First-principles data

[r2SCAN] tetragonal Sn2KBr5 (space group I4/mcm, no. 140): density = 4.326 g/cm³, mean distance to the nearest neighbour = 2.889 Å, lattice constant a = 8.407 Å, lattice constant c = 14.68 Å, mean distance from the Br site to its first shell of neighbours = 2.917 Å
[PBEsol] monoclinic Al6MgAuHf4 (space group C2/m, no. 12): density = 8.744 g/cm³, mean distance to the nearest neighbour = 2.773 Å, lattice constant a = 9.101 Å, lattice constant b = 5.304 Å, lattice constant c = 9.172 Å, β of the conventional cell = 109.7 °
[PBEsol] tetragonal MoBaO2S (space group P4/mmm, no. 123): density = 6.210 g/cm³, mean distance to the nearest neighbour = 2.283 Å, lattice constant a = 4.102 Å, lattice constant c = 4.724 Å, mean distance from the Ba site to its 12 nearest neighbours = 3.053 Å
[PBE] cubic Co4CdMgO8 (space group F-43m, no. 216), +0.75% equibiaxial strain in (110): density = 5.740 g/cm³, mean distance to the nearest neighbour = 1.954 Å, shortest distance from Mg to its first shell of neighbours = 2.018 Å, longest distance from Mg to its first shell of neighbours = 2.030 Å, strain normal to the (110) plane = -0.718 %
[PBE] orthorhombic La4N2Se3 (space group Pnnm, no. 58): density = 5.763 g/cm³, mean distance to the nearest neighbour = 2.624 Å, lattice constant a = 7.196 Å, lattice constant b = 15.93 Å, lattice constant c = 4.125 Å, mean distance from the Se site to its first shell of neighbours = 3.110 Å
[PBEsol] cubic perovskite PbSnO3 (space group Pm-3m), -1% uniaxial strain along [001]: density = 9.218 g/cm³, mean distance to the nearest neighbour = 2.198 Å, shortest distance from Sn to its first shell of neighbours = 2.017 Å, longest distance from Sn to its first shell of neighbours = 2.043 Å, mean transverse strain = 0.261 % [experimental value: unstrained PbSnO3 (phase not stated): density = 8.1 g/cm³]
[PBE] La3Sn (space group Pm-3m): density = 6.924 g/cm³, mean distance to the nearest neighbour = 3.567 Å, lattice constant a = 5.045 Å, mean distance from the La site to its 12 nearest neighbours = 3.567 Å [experimental value: a = 5.125 Å (diffraction)]
[PBE] TaSi5C3Ge3 (space group P3m1): density = 4.940 g/cm³, mean distance to the nearest neighbour = 2.075 Å, lattice constant a = 3.488 Å, lattice constant c = 18.35 Å, mean distance from the Ta site to its 3 nearest neighbours = 2.123 Å
[PBEsol] CdZnS2 (space group P3m1): density = 4.580 g/cm³, mean distance to the nearest neighbour = 2.373 Å, lattice constant a = 3.938 Å, lattice constant c = 6.532 Å, mean distance from the S site to its 4 nearest neighbours = 2.427 Å
[PBE] hexagonal BiIn3Pd8 (space group P-6m2, no. 187): density = 11.00 g/cm³, mean distance to the nearest neighbour = 2.721 Å, lattice constant a = 4.630 Å, lattice constant c = 11.42 Å, mean distance from the Pd site to its first shell of neighbours = 2.960 Å
[PBE] wurtzite SiGe (space group P63mc): density = 3.814 g/cm³, mean distance to the nearest neighbour = 2.420 Å, lattice constant a = 3.943 Å, lattice constant c = 6.512 Å, shortest distance from Si to another atom = 2.420 Å
[rev-vdW-DF2] monoclinic Pb3GeO4 (space group Cm, no. 8): density = 8.745 g/cm³, mean distance to the nearest neighbour = 2.125 Å, lattice constant a = 5.061 Å, lattice constant b = 4.921 Å, lattice constant c = 11.56 Å, β of the conventional cell = 91.29 °
[PBE] Ga3AlN3Sb (space group P3m1): density = 5.360 g/cm³, mean distance to the nearest neighbour = 2.047 Å, lattice constant a = 3.192 Å, lattice constant c = 14.04 Å, mean distance from the Sb site to its 4 nearest neighbours = 3.076 Å
[rev-vdW-DF2] SiMoN2H4 (space group Amm2): density = 2.987 g/cm³, mean distance to the nearest neighbour = 1.640 Å, lattice constant a = 6.032 Å, lattice constant b = 9.064 Å, lattice constant c = 3.174 Å, mean distance from the H site to its first shell of neighbours = 1.601 Å
[PBE] rhombohedral SnSi9 (space group R3m, no. 160): density = 2.834 g/cm³, mean distance to the nearest neighbour = 2.384 Å, lattice constant a = 3.942 Å, lattice constant c = 48.52 Å, mean distance from the Sn site to its 4 nearest neighbours = 2.539 Å
[PBEsol] rhombohedral Co8WTi3 (space group R3m, no. 160): density = 9.486 g/cm³, mean distance to the nearest neighbour = 2.430 Å, lattice constant a = 4.625 Å, lattice constant c = 22.65 Å, mean distance from the W site to its 16 nearest neighbours = 2.736 Å
[PBE] rhombohedral AlCo (space group R-3m, no. 166), AFM, alternating (0001) planes: density = 5.767 g/cm³, mean distance to the nearest neighbour = 2.494 Å [experimental value: AlCo (Pm-3m): density = 6.07 g/cm³ (pycnometric)]
[PBEsol] orthorhombic InTe (space group Pnnm, no. 58): density = 6.932 g/cm³, mean distance to the nearest neighbour = 2.918 Å, lattice constant a = 4.390 Å, lattice constant b = 12.06 Å, lattice constant c = 4.389 Å, mean distance from the Te site to its 3 nearest neighbours = 3.046 Å [experimental value: InTe (tetragonal, I4/mcm): density = 6.29 g/cm³]
[PBEsol] ZrGe3O8 (space group Cmmm): density = 5.884 g/cm³, mean distance to the nearest neighbour = 1.917 Å, lattice constant a = 6.346 Å, lattice constant b = 6.491 Å, lattice constant c = 5.990 Å, mean distance from the Zr site to its 6 nearest neighbours = 2.060 Å
[rev-vdW-DF2] trigonal Mo2SSe2Te (space group P3m1, no. 156), P3m1 ordering, 4% unlike pairs: density = 6.704 g/cm³, mean distance to the nearest neighbour = 2.535 Å, lattice constant a = 3.327 Å, lattice constant c = 26.32 Å
[PBEsol] rhombohedral AlInN2 (space group R-3m, no. 166): density = 6.763 g/cm³, mean distance to the nearest neighbour = 2.155 Å, lattice constant a = 3.075 Å, lattice constant c = 30.55 Å, mean distance from the In site to its 6 nearest neighbours = 2.273 Å
[PBEsol] MnFePt3Ni3 (space group Pmm2): density = 14.23 g/cm³, mean distance to the nearest neighbour = 2.574 Å, lattice constant a = 3.736 Å, lattice constant b = 3.754 Å, lattice constant c = 7.255 Å, mean distance from the Pt site to its 12 nearest neighbours = 2.628 Å
[PBEsol] trigonal Pb2CGe (space group P3m1, no. 156): density = 8.491 g/cm³, mean distance to the nearest neighbour = 2.427 Å, lattice constant a = 4.044 Å, lattice constant c = 27.57 Å, mean distance from the Pb site to its first shell of neighbours = 2.439 Å
[PBE] hexagonal HfSi (space group P63/mmc, no. 194), NiAs-type starting geometry: density = 8.530 g/cm³, mean distance to the nearest neighbour = 2.724 Å, lattice constant a = 3.739 Å, lattice constant c = 6.645 Å, shortest distance from Hf to another atom = 2.724 Å [experimental value: HfSi (FeB type, Pnma): density = 10.27 g/cm³]
[PBEsol] tetragonal Ga5CuTe8 (space group P-42m, no. 111): density = 5.807 g/cm³, mean distance to the nearest neighbour = 2.603 Å, lattice constant a = 5.881 Å, lattice constant c = 11.85 Å, mean distance from the Te site to its 3 nearest neighbours = 2.632 Å
[PBE] cubic SnBi (space group Fm-3m, no. 225), uniaxial strain ε = -1% along [110]: density = 8.431 g/cm³, mean distance to the nearest neighbour = 3.183 Å, shortest distance from Sn to its first shell of neighbours = 3.183 Å, longest distance from Sn to its first shell of neighbours = 3.186 Å, mean transverse strain = 0.434 %
[PBE] orthorhombic Hg3MgS4 (space group Amm2, no. 38): density = 6.057 g/cm³, mean distance to the nearest neighbour = 2.535 Å, lattice constant a = 4.197 Å
[PBE] alpha-ThSi2-type LaSi2 (space group I41/amd): density = 4.967 g/cm³, mean distance to the nearest neighbour = 2.620 Å, lattice constant a = 4.343 Å, lattice constant c = 13.83 Å, mean distance from the La site to its 12 nearest neighbours = 3.242 Å [experimental value: density = 5.1 g/cm³, a = 4.27, c = 13.72 Å (Cc type (ThSi2))]
[PBEsol] trigonal Ga3As2Sb (space group P3m1, no. 156) (remark: doubtful): density = 5.354 g/cm³
[PBE] trigonal ZnMg2S3 (space group P3m1, no. 156): density = 2.634 g/cm³, mean distance to the nearest neighbour = 2.408 Å, lattice constant a = 3.965 Å, lattice constant c = 9.731 Å, mean distance from the Mg site to its 4 nearest neighbours = 2.447 Å
[r2SCAN] orthorhombic CoIrRuW (space group Pmmm, no. 47): density = 16.59 g/cm³, mean distance to the nearest neighbour = 2.643 Å, lattice constant a = 3.715 Å, lattice constant b = 3.761 Å, lattice constant c = 3.840 Å, mean distance from the W site to its 12 nearest neighbours = 2.667 Å
[r2SCAN] trigonal ZnPbS2 (space group P3m1, no. 156): density = 5.336 g/cm³, mean distance to the nearest neighbour = 2.461 Å, lattice constant a = 3.898 Å, lattice constant c = 7.963 Å, mean distance from the Zn site to its 4 nearest neighbours = 2.365 Å